DFT results

* TeO3 (R-3c), +1.6% biaxial strain in the (10-10) plane: TPSS calculated band-gap energy 1.41 eV; vs experiment: unstrained TeO3 (R-3c): band gap = 3.1 eV (reanalysis of a published diffuse reflectance spectrum)
* TiSi3C4 (P-4m2): PBEsol+DMFT calculated band-gap energy 0.97 eV
* Cd5Ag (P4/mmm): HSE12s calculated band-gap energy 0.00 eV
* defect chalcopyrite MnGa2Se4, (001) plane strained biaxially by -1.2%: PBEsol+DMFT calculated band-gap energy 1.99 eV; vs experiment: MnGa2Se4 (I-4): optical gap = 2.5 eV (at 298 K, from a Tauc plot of absorption, on a single crystal)